ScSCl in Pmmn / r2SCAN+rVV10 / calculated least direct gap 2.34 eV
Cs2GeSe4 in C2/m / HSE06 / calculated least direct gap 2.66 eV
monoclinic CsAlSe2 in C2/c / HSE06 / calculated least direct gap 3.92 eV
orthorhombic BeSnF4 in Pmn2_1 / PBEsol / calculated least direct gap 4.66 eV
tetragonal PbHgF4 in P4/mmm / r²SCAN / calculated least direct gap 3.01 eV
Sr2GaGeN in P21/m / HSE06 / calculated least direct gap 1.16 eV / density 4.70 g/cm³ / energy above competing phases -48 meV/atom
orthorhombic CsAuTe in Pmma / HSE06 / calculated least direct gap 1.78 eV
cubic barium difluoride in Fm-3m / HSE06 / calculated least direct gap 8.95 eV [experimental value: smallest direct gap 11.0 eV (far-UV reflectance)]
orthorhombic CsHgScSe3 in Cmcm / HSE06 / calculated least direct gap 2.28 eV
SbIF2 in Amm2 / HSE06 / calculated least direct gap 1.19 eV
Li3LaO3 in P63/mmc / HSE06 / calculated least direct gap 4.02 eV / density 3.65 g/cm³ / energy above competing phases 249 meV/atom
rhombohedral ordered Rb0.5Na0.5Br in R-3m / r²SCAN / calculated least direct gap 4.77 eV
orthorhombic indium monobromide (InBr) in Cmcm / HSE06 / calculated least direct gap 1.87 eV [experimental value: smallest direct gap 2.33 eV (2 K, polarised reflection)]
LiSrSb in Pnma / HSE06 / calculated least direct gap 1.17 eV
triclinic ordered Cs1.75Rb0.25Te0.5S2.5 in P1 / HSE06 / calculated least direct gap 2.24 eV / calculated band gap with spin-orbit coupling 2.24 eV
tetragonal TlPb2Ta3O10 in P4/mmm / HSE06 / calculated least direct gap 4.15 eV / density 9.20 g/cm³ / energy above competing phases 51 meV/atom